{"formula": "MAX-phase AlCCr₂", "xc": "DFT (r2SCAN)", "calculated density [g/cc]": 5.27, "decomposition energy (negative if stable) [meV atom⁻¹]": -7, "cohesive energy [eV per atom]": 4.68, "D(E_F) [per eV per atom]": 0.43, "experiment": "density 5.24 g/cm³ (theoretical (X-ray) density)"}
{"formula": "Ba₅Sn₃", "sg": "#193", "xc": "r2SCAN+rVV10", "volume [Å3/atom]": 44, "experiment": "Ba5Sn3 (I4/mcm): volume 42.66 Å³/atom (diffraction)"}
{"formula": "ScHf7Au8In8", "sg": "F-43m", "xc": "DFT (r2SCAN)", "net spin moment [Bohr magnetons per atom]": 0.0}
{"formula": "PtSnSe", "sg": "Pca21", "xc": "r2SCAN+rVV10", "calculated density [g/cc]": 10.48, "decomposition energy (negative if stable) [meV atom⁻¹]": -110, "cohesive energy [eV per atom]": 4.75}
{"formula": "Cr₂F₈Sn", "sg": "#13", "xc": "DFT (r2SCAN)", "volume [Å3/atom]": 14}
{"formula": "Al₂CsRh₄Si₂", "sg": "#123", "xc": "DFT (r2SCAN)", "bulk modulus K [GPa]": 63}
{"formula": "AsPt₂Th", "sg": "#62", "xc": "DFT (r2SCAN)", "volume [Å3/atom]": 21}
{"formula": "AsSiTa", "sg": "#129", "xc": "DFT (LDA)", "enthalpy of formation [eV per atom]": -0.6}
{"formula": "CsN₃₆Nb₅Si₁₈W₄", "sg": "#8", "xc": "DFT (r2SCAN)", "volume [Å3/atom]": 14}
{"formula": "AgGeS₄TlZn", "sg": "#82", "xc": "r2SCAN+rVV10", "volume [Å3/atom]": 22}
{"formula": "Bi₃LaNiSSrY₂", "sg": "#160", "xc": "r2SCAN+rVV10", "G [GPa]": 35, "elastic modulus [GPa]": 88}
{"formula": "NaSr5Ca2MnMo7O32", "sg": "P-4", "xc": "r2SCAN+rVV10", "elastic modulus [GPa]": 91}